Computed values

Compound  Space group  System  experiment  Functional  Cell volume per atom [A^3/atom]
alpha-tellurium dioxide  P4_12_12  -1.2% axial strain in the [100] direction  unstrained TeO2 (P41212): volume = 14.70 Å³/atom (diffraction)  r2SCAN+rVV10  14.6